LaMg2TaO6 [P42/n] by DFT-r2SCAN -> static dielectric constant 26.6
Gd2 Mg1 O6 Zr1 [#73] by DFT-HSE06 -> static dielectric constant 19.6
Hf3GeO8 [P-43m] by DFT-r2SCAN -> static dielectric constant 19.5
calcium ferrite-type magnesium aluminate by DFT-HSE06 -> static dielectric constant 15.3; vs observed: MgAl2O4 (spinel, Fd-3m): static permittivity 8.4 (single crystal, 100 Hz to 100 kHz)
YSbO3 [P21/c] by DFT-r2SCAN -> static dielectric constant 9.9
orthorhombic lanthanum tantalate by DFT-r2SCAN -> static dielectric constant 47.6; vs observed: LaTaO4 (monoclinic P21/c): static permittivity 21.2 (ceramic, 300 K, infrared reflectivity fit)
Bi1 O6 Y3 [#2] by DFT-r2SCAN -> static dielectric constant 16.9
LaBO3 [Pnma] by DFT-HSE06 -> static dielectric constant 14.6; vs observed: static permittivity 11.8 (ceramic, at about 15 GHz, sintered at 1300 C)
Ca2 Hf1 O6 Zr1 [#14] by DFT-HSE06 -> static dielectric constant 32.9
Ca16La7Sb8AsO48 [P1] by r2SCANh -> static dielectric constant 24.6